{"compound": "Nb2O5 (diniobium pentoxide)", "space_group": "No. 5", "method": "r²SCAN", "calculated electronic band gap [eV]": 0.33, "experiment": "Nb2O5 (phase not stated): band gap = 3.4 eV (approximate)"}
{"compound": "Ba8O(O2)7", "space_group": "P4/nmm", "method": "a fit to the RPA's screening (on r2SCAN's bands)", "inverse screening length [Å⁻¹]": 1.37}
{"compound": "Li5AuO4", "space_group": "No. 12", "method": "r²SCAN", "hole self-trapping energy [eV]": 0.39, "self-trapped hole (STH) level above Ev [eV]": 1.00}
{"compound": "Ba2SrSi4", "space_group": "P42/mnm", "method": "r²SCAN", "V/N [Å^3/atom]": 29.9}
{"compound": "Ba2P7Br", "space_group": "No. 11", "method": "r²SCAN", "net magnetic moment μ [μB per atom]": 0.00}
{"compound": "Ca6HgSn2Te9", "space_group": "No. 162", "method": "r²SCAN", "shear modulus G [GPa]": 20, "modulus of elasticity [GPa]": 52}
{"compound": "BiInO3 (bismuth indate)", "space_group": "No. 33", "method": "HSEsol", "V/N [Å^3/atom]": 13.7, "experiment": "volume = 13.99 Å³/atom (diffraction)"}
{"compound": "Zr4Ta2Pd16Ga7", "space_group": "No. 123", "method": "r²SCAN", "shear modulus G [GPa]": 61, "modulus of elasticity [GPa]": 165}
{"compound": "ordered SnSe0.5S0.5", "space_group": "No. 160", "method": "QSGW with the vertex", "quasiparticle band gap from QSGW including vertex corrections [eV]": 0.00}
{"compound": "MgRe2N4", "space_group": "No. 35", "method": "r²SCAN", "calculated direct gap Eg^dir [eV]": 1.02}
{"compound": "Cs3Ta2As4O12Cl", "space_group": "No. 166", "method": "r²SCAN", "calculated electronic band gap [eV]": 3.58}
{"compound": "FeAl10Mo9O30", "space_group": "No. 1", "method": "r2SCAN+U", "maximum local magnetic moment [Bohr magnetons]": 3.96, "saturation magnetisation μ_0M_s [T]": 0.00, "min(E_non-FM) − EFM [meV per magnetic atom]": -63}
{"compound": "rhombohedral boron monosulfide", "method": "HSE", "calculated electronic band gap [eV]": 2.92, "experiment": "optical gap = 3.1 eV (rhombohedral (r-BS), powder, absorption onset at 400 nm, p-type, UV-vis absorption)"}
{"compound": "Y2GeS4", "space_group": "No. 227", "method": "HSE", "calculated direct gap Eg^dir [eV]": 1.87}
{"compound": "Bi2S3 (bismuth sulphide)", "space_group": "No. 70", "method": "r2SCAN+rVV10", "ΔHf [eV atom⁻¹]": -0.41, "experiment": "Bi2S3 (Pnma): formation enthalpy = -143.1 kJ/mol, or -0.2966 eV/atom (298 K, tabulated standard enthalpy of formation)"}
{"compound": "Ag8CuMg15Ga7TiS32 (110) surface", "space_group": "No. 1", "method": "r²SCAN", "E_surf [J/m2]": 0.58}